First-principles data

Formula  Space group  Case  Functional  Remark  Result  experiment
KVBr4Cl2  I-4m2, tetragonal  -  r²SCANh  -  calculated band gap 1.32 eV  -
MgCdS2  R3m, rhombohedral  -  r²SCANh  -  calculated band gap 3.02 eV  -
Ba2ZrSnO6  Fm-3m, cubic  -  DD-RSH-CAM  -  calculated band gap 7.36 eV  BaZr0.5Sn0.5O3 (alloy, Pm-3m): band gap 4.2 eV (UV-vis diffuse reflectance at room temperature)
Ti3CuAl2  P3m1  -  HSE06  -  calculated band gap 0.00 eV  -
MnFe2Al  Fm-3m, cubic  -  r2SCAN  not the ground state  net moment 1.91 μB/atom  saturation moment per atom 0.3425 μB (2 K, spontaneous magnetization)
NbVMo2  Fm-3m, cubic  -  PBEsol  -  phonon-limited resistivity at 300 K 5.4 μΩ cm  -
TiRh7  Fm-3m  +1% biaxial strain in the (001) plane  PET-MAD-S 1.6 (machine-learned potential)  -  lowest optical phonon at the zone centre (negative if imaginary) 98.69 cm⁻¹  -
Ca2Cu2AsSb  P-6m2, hexagonal  +2.4% biaxial strain in the (10-10) plane  HSE06  -  energy relative to the unstrained cell 9.065 meV/atom; mean in-plane stress, positive in tension 2.637 GPa  -
Bi2Se2Te  R3m, rhombohedral  -  PBEsol+D3(BJ)  -  volume 28.1 Å³/atom  Bi2Se2Te (R-3m): volume 29.43 Å³/atom (diffraction)
pyrochlore Lu2V2O7  -  at 12 GPa  r2SCAN  -  net moment 0.18 μB/atom  Lu2V2O7 (Fd-3m): net moment 0.176 μB/atom (at 5 K, by magnetisation measurements, on a polycrystal)
BaAu2Sn2  P21/m  -  PBEsol  -  density 9.998 g/cm³; mean distance to the nearest neighbour 2.888 Å; lattice constant a 4.837 Å; lattice constant b 4.764 Å; lattice constant c 11.08 Å; β of the conventional cell 91.31 °  -
K2FeGeTe4  I-42m, tetragonal  -1% uniaxial strain along [001]  SevenNet-l3i5+D3(BJ) (machine-learned potential)  -  energy relative to the unstrained cell 0.312 meV/atom; uniaxial stress, positive in tension -0.327 GPa  -
Ta2Zr2VN5  P-6m2  on the lattice of Ta2Nb2VN5  HISS  -  calculated band gap 0.00 eV  -
AlB2P2As  I-4m2, tetragonal  -  r²SCAN-L  -  hole mass (harmonic mean over directions) 0.304 m_e  -
HfTa2CN2  Immm, orthorhombic  -  PBEsol  -  volume 11.0 Å³/atom  -
Mg3CdO4  P3m1, trigonal  -  PET-OMAD-S (machine-learned potential)  without LO-TO splitting  top optical phonon 630 cm-1  -